Simulation summary

With rVV10, we obtain for a 2D sheet of Sc2Ge2Se5 (space group P-3m1, No. 164) (2 layers) an ionization energy of 5.99 eV.
Experiment gives GeSe (orthorhombic (GeS-type, Pnma)) an ionisation energy of 5.47 eV (photoemission). Calculations on a 2D sheet of α-GeSe (space group Pnma, No. 62) (1 layer) with PBE0@PBE yield an ionization energy of 5.11 eV.
With LDA, we obtain for the (100) SnGeSi surface (space group C2/m, No. 12) (12.4 Å film, hydrogen-capped) an ionization energy of 4.52 eV.
With HSE06@PBE, we obtain for a sheet of CdCl2 (space group R-3m) (1 layer) an ionization energy of 8.94 eV.
As measured, NaCl (Fm-3m) has an ionisation energy of 8.54 eV (photoelectric threshold). Calculations on the (110) NaCl surface (21.8 Å film) with PBE+D4 yield an ionization energy of 6.27 eV.
Experiment gives GaN (P63mc) an ionisation energy of 7.5 eV (p-type; sum of electron affinity and band gap). With revPBE+D3(BJ), we obtain for the (001) surface of rock-salt GaN (space group Fm-3m) (12.8 Å film) an ionization energy of 4.53 eV.
In experiments on MoS2 (2H monolayer, P63/mmc), the ionisation energy is 6.02 eV (monolayer, UPS). With LDA, we obtain for a sheet of 3R-MoS2 (space group R3m) (2 layers) (remark: doubtful) an ionization energy of 5.50 eV.
As measured, the (110) surface of ZnSe (F-43m) has an ionisation energy of 6.82 eV ((110) face). With HSE06, we obtain for the (110) ZnSe surface (8.1 Å film) an ionization energy of 6.38 eV.
Calculations on a 2D sheet of ordered Hf0.75Zr0.25S0.25Se1.75 (space group Cm, No. 8) (2 layers) with HSE06@PBE yield an ionization energy of 5.99 eV.
With HSE06+D3(BJ), we obtain for the (110) beta-SiC surface (6.2 Å film, hydrogen-capped) an ionization energy of 5.82 eV.
Calculations on a 2D sheet of BiSbS3 with PBEsol+D3(BJ) yield an ionization energy of 5.98 eV.
With PBEsol, we obtain for the (100) YSc2In3N6 surface (space group C2/m, No. 12) (7.0 Å film) an ionization energy of 4.33 eV.